First-principles data

orthorhombic WRuIr2O8 (Pmmm) was studied in PBE, where its atomic volume equals 11.1 Å³/atom. hexagonal HgZn (P-6m2) was studied in PBE (remark: doubtful), where its average Fermi velocity equals 12.06 10⁵ m/s. Within PBEsol, rhombohedral PbZnTe2 (R-3m) is found to have a formation energy per atom of -0.24 eV atom⁻¹. hexagonal WMo3Ru4 (P-6m2) was studied in WC (remark: doubtful: it includes the strain energy of another functional's geometry), where its formation energy per atom equals 0.08 eV atom⁻¹. rhombohedral GeBi2Sb2I2 (R-3m) was studied in rev-vdW-DF2, where its computed energy gap equals 0.30 eV. In the lab, CdS (hexagonal, P63mc) shows a density of 4.82 g/cm³ (298 K). Within PBEsol, hexagonal cadmium monosulfide (P6_3mc) is found to have a crystal density of 4.874 g cm⁻³, a mean distance to the closest neighbouring atom of 2.518 angstrom, an a-axis lattice constant of 4.116 angstrom, a lattice constant c of 13.42 angstrom and a ⟨dNN⟩ (Cd site, 4-fold coordination) of 2.519 angstrom. MoSTe (R3m) (+3% biaxial strain in the (0001) plane, other dimensions held) was studied in PBE+D3(BJ), where its computed energy gap equals 0.25 eV. monoclinic MnFeCo2 (P2/m) (uniaxially strained by +2% along [100]) was studied in PBE, where its d_max from Fe to its first coordination shell equals 2.525 angstrom and its mean transverse strain ε_trans equals -0.444 %. tetragonal digallium pentatelluride (I4/m) was studied in PET-OMat-S+D3(BJ) (machine-learned potential), where its formation energy per atom equals -0.22 eV atom⁻¹. Within HSE06, Sn2SiGe7C10 (C2) (+1.5% shear strain between [100] and [001]) is found to have a computed energy gap of 2.13 eV. Within PBEsol, tetragonal Ru5Co4Ni (P4/mmm) (remark: doubtful) is found to have a density of states N(E) averaged over approximately EF ± 0.2 eV of 1.600 states/eV per atom and an electron spin polarization in an energy window around EF of -40.30 %. orthorhombic InGaPSb (Pmm2) (under biaxial strain of +2% in the (001) plane, other dimensions fixed) was studied in CHGNet 0.3.0 (machine-learned potential) (remark: doubtful: it relaxed to a cell whose proportions differ from the given one's by over 8%), where its min. optical phonon freq. at Γ (imag. as negative) equals 55.60 cm-1. Within PBEsol, trigonal W2S3Te (P3m1) (remark: doubtful: it includes the strain energy of another functional's geometry) is found to have a formation energy per atom of -0.64 eV atom⁻¹. tetragonal La2CoTiO6 (P4/mmm) was studied in CHGNet 0.3.0 (machine-learned potential) (remark: without LO-TO splitting), where its maximum zone-center phonon frequency (no LO-TO splitting) equals 610 cm-1. CaBe2Ge2-type SrPd2Sb2 was studied in r2SCAN, where its density of states N(E) averaged over approximately EF ± 0.2 eV equals 0.438 states/eV per atom. As measured, unstrained InGaO3 (β-Ga2O3 type, C2/m) has a band gap of 3.3 eV (approximate). rhombohedral InGaO3 (R-3) ((0001) in-plane biaxial strain of +2.4%) was studied in PBE, where its computed energy gap equals 1.13 eV. monoclinic Sn4GeSi7 (Cm) (uniaxially strained by -2% along [010]) was studied in r2SCAN, where its d_max from Si to its first coordination shell equals 2.619 angstrom and its mean transverse strain ε_trans equals 0.475 %. Within PET-OMat-S (machine-learned potential), rhombohedral Ag6SiMoO8 (R3) is found to have a bulk elastic modulus of 46 GPa. In the lab, Sb (Pm-3m) shows a = 3.16 Å (diffraction). In the lab, Sb (trigonal, R-3m) shows a density of 6.62 g/cm³ (293 K). cubic elemental antimony (Pm-3m) was studied in PBE, where its a-axis lattice constant equals 3.115 angstrom, its crystal density equals 6.691 g cm⁻³ and its mean distance to the closest neighbouring atom equals 3.115 angstrom. Within PBEsol, a 2D sheet of Ti2N2FBr (under an in-plane biaxial strain of +0.5%) is found to have a mean distance to the closest neighbouring atom of 2.096 angstrom, a distance between the outermost atomic planes of 4.850 angstrom, a minimum first-shell coordination distance d_min of N of 1.982 angstrom and a d_max from N to its first coordination shell of 2.009 angstrom. trigonal GaAlNP (P3m1) was studied in LDA (remark: without LO-TO splitting), where its maximum zone-center phonon frequency (no LO-TO splitting) equals 556 cm-1. Within PBE, monoclinic InGaAl2As2Sb2 (Cc) is found to have a relative energy E_rel (reference: Fmm2 ordering) of -4.125 meV per atom. In the lab, As (R-3m) shows a Young's modulus of 75.8 GPa. bcc arsenic was studied in LDA, where its density of states N(E) averaged over approximately EF ± 0.2 eV equals 0.542 states/eV per atom, its average Fermi velocity equals 14.42 10⁵ m/s, its arithmetic mean of the Voigt and Reuss shear moduli equals 33.05 GPa, its Young's modulus (Voigt–Reuss–Hill average) equals 89.13 GPa, its elastic stiffness constant C11 equals 136.0 GPa and its elastic stiffness constant C12 equals 78.95 GPa. tetragonal hafnium zirconate (P-4m2) ((001) in-plane biaxial strain of +1.5%) was studied in WC, where its strain energy per atom equals 8.503 meV per atom and its direction-averaged in-plane stress σip (positive for tension) equals 8.363 GPa. Ag3Sb (Pmm2) (-1.6% uniaxial strain along [100]) was studied in PBEsol, where its density of states N(E) averaged over approximately EF ± 0.2 eV equals 0.277 states/eV per atom, its average Fermi velocity equals 9.312 10⁵ m/s, its strain energy per atom equals 1.253 meV per atom and its uniaxial tensile stress (negative in compression) equals -1.344 GPa. Mo6Al7 (R-3m) (-0.8% uniaxial strain along [11-20]) was studied in EAM (force field), where its strain energy per atom equals 0.629 meV per atom and its uniaxial tensile stress (negative in compression) equals -1.553 GPa. hexagonal NbMo2N3 (P-6m2) ((10-10) in-plane biaxial strain of +0.5%) was studied in PET-OMat-S (machine-learned potential), where its strain energy per atom equals 1.205 meV per atom and its direction-averaged in-plane stress σip (positive for tension) equals 3.489 GPa. trigonal AgCuAl (P3m1) was studied in PBEsol, where its average Fermi velocity equals 9.326 10⁵ m/s. Within PBE0, monoclinic TlInTe5 (C2) is found to have a computed energy gap of 1.24 eV. Within MACE-MPA-0 (machine-learned potential), rhombohedral Na3H6TaO7 (R3) is found to have an elastic stiffness constant C44 of 20.57 GPa, a Voigt-Reuss-Hill Poisson ratio ν_VRH of 0.262, a polycrystalline P-wave velocity of 4.242 km s⁻¹, a speed of sound (shear waves, polycrystal) of 2.409 km s⁻¹ and a Debye temperature from elastic constants of 365.3 K. cubic V6GaSn (Pm-3) (ferromagnetic configuration) was studied in PW91, where its net spin moment equals 0.23 μB/atom. Within PBE, HfCr2Pd9 (I4/mmm) is found to have an atomic volume of 15.4 Å³/atom.